Computed values

DFT-LDA gives CdSiN2 (space group No. 122) ((001) in-plane biaxial strain of +2.4%, no out-of-plane cell relaxation) a static dielectric constant of 12. r²SCAN predicts that Ti2Pt2GeSi (space group No. 160) has a theoretical smallest direct gap of 1.421 eV. GGA-PBEsol predicts that Ga2BP3 (space group No. 119) (remark: doubtful) has a mean electronic relative permittivity of 11.21 and a long-wavelength refractive index (mean over directions) of 3.348. GGA-PBEsol predicts that W4Nb3 (space group No. 160) has a lowest optical phonon at the zone centre (negative if imaginary) of 134.7 cm⁻¹, a resistivity from phonons at 300 K (in the basal plane) of 4.926 μΩ cm, a resistivity from phonons at 300 K (along c) of 5.181 μΩ cm, an electron-phonon coupling constant λ of 0.227 and an electrons' mean free path at 300 K of 17.96 nm. r²SCAN gives BeCd3S4 (space group I-42m) (remark: without LO-TO splitting) a highest zone-center phonon frequency of 486 cm-1. GGA-PBEsol predicts that In2Al3As3Bi2 (space group No. 44) has a density of states within about 0.2 eV of the Fermi level of 0.079 states/eV per atom, a shear modulus (Hill average) of 23.83 GPa, a Young's modulus (Hill average) of 62.18 GPa, a Poisson's ratio (Hill average) of 0.304, a longitudinal speed of sound in a polycrystal of 3.892 km/s and a transverse speed of sound in a polycrystal of 2.063 km/s. GGA-PBEsol predicts that Zn3CdSSe2Te (space group No. 8) has a longitudinal speed of sound in a polycrystal of 4.129 km/s, a transverse speed of sound in a polycrystal of 2.118 km/s and an elastic Debye temperature of 244.1 K. r²SCAN predicts that ZrNbGe2Sb2 (space group P4mm) has a lowest optical phonon at the zone centre (negative if imaginary) of 98.56 cm⁻¹. GGA-PBEsol predicts that VAu2 (space group No. 71) (remark: not the ground state) has a lowest optical phonon at the zone centre (negative if imaginary) of 119.4 cm⁻¹. rev-vdW-DF2 predicts that Sn2SSe2Te (space group No. 156) has a volume of 27 Å³/atom. SevenNet-0 (machine-learned potential) gives SrPd2Pt2Ag (space group Imm2) a formation energy of -0.4 eV/atom. r2SCAN+D3(BJ) predicts that YbOCl (space group No. 166) (pressure: 6 GPa) (remark: doubtful: two programs disagree under rVV10; without LO-TO splitting) has a highest zone-center phonon frequency of 486 cm-1. MACE-MPA-0 (machine-learned potential) predicts that CdHg3ZnS5 (space group No. 160) has a lowest optical phonon at the zone centre (negative if imaginary) of 21.26 cm⁻¹. HSEsol+SOC gives TaAu5 (space group P4/mmm) a density of states within about 0.2 eV of the Fermi level of 0.357 states/eV per atom. r²SCAN predicts that wurtzite GaP (space group No. 186) (pressure: 1 GPa) has a volume of 20 Å³/atom. Experiment gives GaP (F-43m) at ambient pressure a volume of 20.24 Å³/atom (diffraction). GGA-PBEsol predicts that SrMg2La (space group No. 123) has a density of states within about 0.2 eV of the Fermi level of 0.939 states/eV per atom, a shear modulus (Hill average) of 17.86 GPa, a Young's modulus (Hill average) of 44.03 GPa, an elastic constant C11 of 38.95 GPa, an elastic constant C12 of 25.82 GPa and an elastic constant C13 of 18.49 GPa. TM gives HfGa2Al (space group No. 139) a theoretical band gap of 0.0 eV. HISS predicts that Hf3VP4 (space group No. 156) has a theoretical band gap of 0.0 eV. GGA-PBEsol gives Ba4CaBi2O2 (space group No. 123) an elastic constant C44 of 20.89 GPa, a highest zone-centre vibration of the computed cell of 404.5 cm⁻¹, an energy of mixing from Ba5Bi2O2 and Ca5Bi2O2 in the P4/mmm structure of -14.95 meV/atom, a Poisson's ratio (Hill average) of 0.292, a longitudinal speed of sound in a polycrystal of 3.318 km/s and a transverse speed of sound in a polycrystal of 1.798 km/s. PBEsol+DMFT gives PdAgO2 (space group No. 47) (-2% equibiaxial strain in (001)) a largest lasting moment of a d shell in the paramagnet of 0.014 μB, a largest instantaneous moment of a d shell of 0.870 μB and a mass enhancement of the quasiparticles of 1.014. r2SCAN+D3(BJ)-ATM gives stannite Ag2ZnSiS4 a static dielectric constant of 9. r²SCAN predicts that MnAl5 (space group P-62m) (+1.5% biaxial strain in the (0001) plane) (remark: without LO-TO splitting) has a highest zone-center phonon frequency of 414 cm-1. PET-OMat-S (machine-learned potential) gives Ru2HfGe2 (space group No. 139) an elastic constant C44 of 30.81 GPa, a Poisson's ratio (Hill average) of 0.392, a longitudinal speed of sound in a polycrystal of 4.708 km/s, a transverse speed of sound in a polycrystal of 1.985 km/s and an elastic Debye temperature of 261.1 K. HSE gives Ti6PdAu (space group No. 200) a theoretical band gap of 0.0 eV.